Compound & Symmetry & Method & Volume [Å³/atom] & lab value \\
\hline
GaTlTe$_{2}$ & I4/mcm, No. 140 & r2SCAN+rVV10 & 30.6 & volume 30.48 Å³/atom (diffraction) \\